Calculated properties

DFT (LDA) predicts that Sr2Zn4Ga3Sn [P-4m2] (at 6 GPa) has a density of states within about 0.2 eV of the Fermi level of 0.322 states/eV per atom.

DFT (LDA) predicts that BiNi2GaO6 [R3, #146] has a magnetic moment of 0.17 μB/atom.

DD-r2SCANH predicts that ZrGe2Si3N8 [Cc, #9] has a calculated band gap of 5.16 eV.

MS0 predicts that Mg2AsBiO6 [R3, #146] has a hole mass (harmonic mean over directions) of 2.275 m_e.

DFT (PBEsol) predicts that Cd3HgS4 [R3m, #160] (+3% biaxial strain in the (11-20) plane, other dimensions held) has a calculated band gap of 0.27 eV.

SG4 predicts that Au6Sn5 [C2/c] (on the lattice of Cu6Sn5) has a density of states within about 0.4 eV of the Fermi level of 0.305 states/eV per atom.

DFT (r2SCAN) predicts that In6WO12 [R-3, #148] (+2.4% uniaxial strain along [0001]) has a hole mass (harmonic mean over directions) of 7.853 m_e, an energy relative to the unstrained cell of 4.083 meV/atom and a uniaxial stress, positive in tension of 4.503 GPa.

hybrid DFT (HSE06) predicts that NaLiV2S4 [P-3m1, #164] has a calculated band gap of 0.87 eV.

HSE06+D3 predicts that SiCl3 [R-3, #148] has an electron effective mass of 1.62 m_e.

GW (G0W0 from r2SCAN) gives RbGaBr6 [P1, #1] a calculated band gap of 5.06 eV.

Experiment gives Ta3B4 (Immm) a volume of 10.30 Å³/atom (diffraction). PET-OMat-S (machine-learned potential) gives Ta3B4 [Immm, #71] a volume of 10.4 Å³/atom.

vdW-DF-C09 predicts that Cu4AuIn [C2/m, #12] has a volume of 14.1 Å³/atom.

HSE12s gives Ba2TiSnS6 [P4mm, #99] (-0.8% biaxial strain in the (001) plane) a calculated smallest direct gap of 0.656 eV.

vdW-DF-C09 gives CaScPb6 [P4/mmm, #123] (remark: doubtful: it includes the strain energy of another functional's geometry) a formation energy of -0.28 eV/atom.

rev-vdW-DF2 predicts that Ta2Re2Se5Te3 [P3m1, #156] has a density of states within about 0.4 eV of the Fermi level of 0.750 states/eV per atom, a spin polarisation near the Fermi level of 3.31 % and a largest spin moment on one atom of 0.307 μB.

DFT (r2SCAN) gives LiZrCoPb [P4/nmm, #129] (remark: doubtful: a missing or small moment may come from starting with too little spin, or none) an energy relative to the F-43m order of 161.6 meV/atom.

LAK gives H4Hg2N2BrCl [Pmm2] (+1.2% biaxial strain in the (001) plane) a hole mass (harmonic mean over directions) of 0.902 m_e.

MACE-MPA-0 (machine-learned potential) gives SrAg2Te2 [I4/mmm, #139] a bulk modulus of 38 GPa.

SevenNet-l3i5 (machine-learned potential) gives Mn3Fe7Ni2Pd2 [P4mm, #99] a lowest optical phonon at the zone centre (negative if imaginary) of 42.29 cm⁻¹.

DFT (r2SCAN) predicts that KU2Te6 [Immm, #71] has a density of states within about 0.2 eV of the Fermi level of 0.401 states/eV per atom, a spin polarisation near the Fermi level of 75.08 % and a largest spin moment on one atom of 2.327 μB.

r2SCAN+D3(BJ) gives Cu4HfZrSe6 [Pm, #6] (-0.8% uniaxial strain along [010]) a volume of 21.2 Å³/atom.

Stillinger-Weber (force field) gives CdHgZn2Te4 [Cm, #8] a bulk modulus of 48 GPa.

hybrid DFT (HSE06) gives Mg7Se5Te2 [R3m, #160] (+2% uniaxial strain along [11-20], other dimensions held) a calculated band gap of 2.37 eV.

In experiments on MnPt (P4/mmm), the band gap is 0 eV (metallic, no gap). PBEsol+DMFT predicts that platinum manganese (MnPt) [Amm2, #38] (remark: not the ground state) has a calculated band gap of 0.00 eV.